Crystal  Space group  experiment  Functional  Remark  Result
VO₂F (vanadium dioxyfluoride)  P2₁/c  -  r²SCAN+U+rVV10  -  formation enthalpy -2.46 eV per atom
La2Zr2O7  Fd-3m  volume 14.26 Å³/atom (diffraction)  BEEF-vdW  -  cell volume per atom 14.7 Å³ per atom
In2TiO2  C2/m  -  r2SCAN  -  mass density 5.70 g/cm^3; ΔE vs. competing phases 124 meV per atom; cohesive energy (E_coh) 4.90 eV per atom; DOS at EF 0.37 per eV per atom
Rh₂NbSn  I4/mmm  -  r2SCAN  the magnetic order is undecided  magnetization M 0.14 μB/atom